First-principles data

At the DFT (PBEsol) level, BeTaSi [P63/mmc] shows a DOS within ~0.2 eV of EF of 0.320 states/eV per atom, a polycrystalline shear modulus in the Voigt-Reuss-Hill approximation of 124.8 GPa, a VRH Young's modulus of 307.5 GPa, a c11 of 357.0 GPa, a c12 of 114.8 GPa and a c13 of 115.2 GPa.

At the DFT (PBEsol) level, AlB2-type titanium diboride (+2% (0001) biaxial strain, out-of-plane dimension fixed) shows a mean nearest-neighbour distance of 1.980 Å, a shortest center-to-vertex distance in the B coordination polyhedron of 1.777 Å and a longest B bond length in the first coordination shell of 1.777 Å.

At the DFT (PBEsol) level, zinc-blende beryllium selenide shows a volume per atom of 16.9 Å^3/atom.

At the PET-OMAD-S (machine-learned potential) level, PtAl4 [I4/mmm] shows an enthalpy of formation of -0.36 eV/atom.

According to PBE+D3(BJ), ordered Ge0.5Si0.5C [P-6m2, no. 187] ([1-100] axis strained uniaxially by -1%) has an electron band mass of 0.40 mₑ.

At the PET-OMat-S (machine-learned potential) level, NbWCo6 [P-6m2, no. 187] shows a lowest zone-centre optic mode frequency (negative when imaginary) of 113.2 cm^-1.

According to DFT (PBEsol), InScN2 [P3m1] has a static relative permittivity of 13.0.

At the DFT (PBEsol) level, caesium silver bismuth chloride double perovskite [Fm-3m, no. 225] shows an electron band mass of 0.37 mₑ.

According to PET-OMAD-S (machine-learned potential), NbRuSb half-Heusler has a compression modulus of 167 GPa.

When Mg0.5Zn0.5O (alloy) is measured, the band gap is 4.5 eV (film). According to DFT (PBEsol), ordered Mg0.5Zn0.5O [P4/mmm, no. 123] (biaxially strained by +2.4% in the (110) plane) has a calculated energy gap of 1.39 eV.

In the lab, Ba (Im-3m) shows a volume of 62.50 Å³/atom (5 K, diffraction). According to RPBE, elemental barium (Ba) [Fm-3m, no. 225] has a volume per atom of 56.9 Å^3/atom.

At the DFT (PBEsol) level, InAlO3 [R3m, no. 160] shows an a-axis length of 3.242 Å, a c of 17.93 Å, a ρ_calc of 5.791 g/cc, a mean nearest-neighbour distance of 1.938 Å, a shortest center-to-vertex distance in the In coordination polyhedron of 2.159 Å and a longest In bond length in the first coordination shell of 2.179 Å.

According to DFT (PBE), c-boron monoarsenide (+1.6% (111) biaxial strain, out-of-plane dimension fixed) has an electron band mass of 0.30 mₑ.

At the DFT (PBEsol) level, B1 columbium carbide shows a DOS within ~0.4 eV of EF of 0.360 states/eV per atom, a directionally averaged bare plasma frequency of 7.586 eV and a bulk resistivity × MFP, directional mean of 7.062 10⁻¹⁶ Ω m².

Experiment gives unstrained Mo (bcc, Im-3m) a resistivity of 5.2 μΩ cm (273 K). At the DFT (PBEsol) level, Mo [Im-3m] (+1.6% biaxial strain in the (001) plane) shows an intrinsic resistivity at 300 K of 5.9 μΩ cm.

At the r2SCAN meta-GGA level, Ta2NbN3 [P-6, no. 174] shows a volume per atom of 11.4 Å^3/atom.